DFT results

- GaFe<sub>3</sub> (space group Pm-3n, #223): BEEF-vdW near-Fermi-level density of states (DOS, window half-width ≈ 0.4 eV) 0.668 states/eV per atom, degree of spin polarisation around E<sub>F</sub> -17.12 %, max. atomic spin moment m<sub>s</sub> 2.228 μ_B [experimental value: GaFe3 (Fm-3m): ordered moment 2.5 μB (for Fe)]
- PtIr<sub>6</sub>Fe (space group P4/mmm, #123), neutral iron vacancy, supercell of 32 atoms: PBEsol+DMFT highest long-lived on-site d-electron moment in the paramagnetic (PM) phase 1.703 μ_B, instantaneous d-shell moment (maximum over sites) 2.371 μ_B
- ZrS2 (space group R-3m): rVV10 hole effective mass m<sub>h</sub>* harmonically averaged over directions 0.781 m_e
- Zr<sub>3</sub>HfN (space group Pm-3m, #221), neutral hafnium vacancy, 40-atom supercell, referenced to the pure elements: r²SCAN (remark: doubtful) formation energy E<sub>f</sub> 2.03 eV
- CaSnS2 (space group P4/nmm): DSH (remark: doubtful: the k-points may have missed a band edge, or a crossing of bands) calculated widest DOS gap near the Fermi level E<sub>F</sub> 0.854 eV, calculated energy separation between the highest filled and lowest empty states 0.854 eV
- PtCo (space group P4/nmm, #129), (001) face, slab thickness = 14.4 Å: MS1 workfunction 5.59 eV
- Ag2CuSnS4 (space group I-4), Bi substituting for Sn, 1 in 4: BEEF-vdW substitutional energy 0.95 eV
- ReSrBa<sub>2</sub>O<sub>6</sub> (space group C2/m, #12), neutral copper in an interstitial position, 30-atom supercell, referenced to the pure elements: r2SCAN+rVV10 (remark: doubtful: it includes the strain energy of another functional's geometry) formation energy E<sub>f</sub> 2.59 eV
- SnGe2Se2Te (space group Cmc21), (110) surface, 11.4 Å film: HSEsol E<sub>vac</sub> − E<sub>CBM</sub> 3.56 eV
- PrSr<sub>2</sub>SbO<sub>6</sub> (space group P2<sub>1</sub>/c, #14), neutral praseodymium vacancy, supercell of 40 atoms: PBEsol+SOC (remark: doubtful) total magnetization of the cell 2.85 μ_B, max. atomic spin moment m<sub>s</sub> 1.060 μ_B, maximum absolute local orbital moment 0.650 μ_B
- Pd7SnP2Te2 (space group I4/mmm), As substituting for Te, 1 in 4: mBEEF (remark: doubtful: it includes the strain energy of another functional's geometry) substitutional energy 0.58 eV
- CaMg8Al4 (space group C2/m): r²SCAN lattice parameter a 11.44 Å, b 9.966 Å, c 5.622 Å
- Zn<sub>4</sub>Mg<sub>2</sub>SSe<sub>5</sub> (space group P3m1, #156): GGA-PBEsol calculated widest DOS gap near the Fermi level E<sub>F</sub> 1.508 eV, calculated energy separation between the highest filled and lowest empty states 1.508 eV
- TaMoN (space group Cm), (010) surface, 4.4 Å film: r2SCAN+D3(BJ) surface energy γ 3.13 J/m²
- WSe2 (space group P-6m2), Ta substituting for W (site 1 of 3), 1 in 12: r²SCAN (remark: doubtful) total magnetization of the cell 0.172 μ_B, max. atomic spin moment m<sub>s</sub> 0.038 μ_B
- NaAuC2 (space group P4/mmm), (110) surface, 10.5 Å film: HSEsol calculated bandgap energy 2.43 eV